Calculations on Ir2Cu in I4/mmm with WC yield a theoretical VBM–CBM gap of 0.0 eV.
Calculations on PbSi5C5Sn in P3m1 (at 2 GPa) with rev-vdW-DF2 yield an a-axis lattice constant of 3.111 angstrom, a c lattice constant of 19.08 angstrom, a crystal density of 5.466 g cm⁻³, a ⟨d_NN⟩ of 2.000 angstrom, a minimum first-shell distance around Pb of 2.789 angstrom and a d_max from Pb to its first coordination shell of 3.111 angstrom.
Calculations on Sn2In3AuAg2 in Pm (constrained to the Ag2CuIn3Sn2 lattice) with PBE yield a density of states within about 0.2 eV of the Fermi energy of 0.353 states/eV per atom.
With rev-vdW-DF2, we obtain for NbSi3C2Ge2 in Amm2 (under 10 GPa pressure) a density of states within about 0.2 eV of the Fermi energy of 0.305 states/eV per atom.
With PBE+D3(BJ), we obtain for ordered W0.5Mo0.5Se0.25Te1.75 in Pm (+1% (001) biaxial strain) a d_max from W to its first coordination shell of 2.880 angstrom and an out-of-plane strain normal to (001) of -1.291 %.
With PBEsol, we obtain for Mo2W3HfN6 in P-3m1 (+2% (0001) biaxial strain, out-of-plane dimension fixed) a density of states within about 0.4 eV of the Fermi energy of 0.405 states/eV per atom, a strain energy of 18.66 meV/atom and an average in-plane stress (tensile positive) of 14.99 GPa.
With SevenNet-l3i5 (machine-learned potential), we obtain for ZrVN2 in P-3m1 a compression modulus of 304 GPa.
With PBE, we obtain for HfZrO4 in Cmmm (+0.5% biaxial strain in the (001) plane) an a-axis lattice constant of 6.931 angstrom, a b lattice parameter of 6.946 angstrom, a c lattice constant of 3.235 angstrom, a crystal density of 7.117 g cm⁻³, a ⟨d_NN⟩ of 2.105 angstrom and a minimum first-shell distance around Hf of 2.101 angstrom.
With LDA, we obtain for ordered Mg0.4Zn0.6S0.6Se0.4 in Cm (constrained to the Cd2Zn3S3Se2 lattice) a theoretical VBM–CBM gap of 1.3 eV.
Calculations on a sheet of InGe2SbS5 (in-plane ε_xx = ε_yy = +1.2%) with HSE06@PBE yield a theoretical VBM–CBM gap of 1.2 eV.
Calculations on SnSi3C4 in P-43m (+1% uniaxial strain along [111]) with PET-MAD-S 1.6 (machine-learned potential) yield a lowest zone-centre optic mode frequency (negative when imaginary) of 231.6 cm⁻¹.
With PBEsol, we obtain for LaB12Sn in P4/mmm a formation enthalpy of -0.2 eV/atom.
Calculations on Ni2Co3Si10 in C2/m (-1.2% (001) biaxial strain) with PBE yield an a-axis lattice constant of 12.46 angstrom, a b lattice parameter of 3.755 angstrom, a c lattice constant of 9.328 angstrom, a crystal density of 4.975 g cm⁻³, a ⟨d_NN⟩ of 2.301 angstrom and a minimum first-shell distance around Ni of 2.315 angstrom.
With PBE, we obtain for cubic perovskite AlYO3 in Pm-3m an average volume per atom of 10 Å³ per atom. In the lab, AlYO3 (P63/mmc) shows a volume of 12.34 Å³/atom (diffraction).
With PBE0, we obtain for Mg2GeO4 in P-3m1 a theoretical VBM–CBM gap of 6.1 eV. As measured, Mg2GeO4 (spinel, Fd-3m) has an optical gap of 5.1 eV (film, spectroscopic ellipsometry).
Calculations on ZnCuO2 in P3m1 with PBEsol yield a density of states within about 0.2 eV of the Fermi energy of 0.718 states/eV per atom.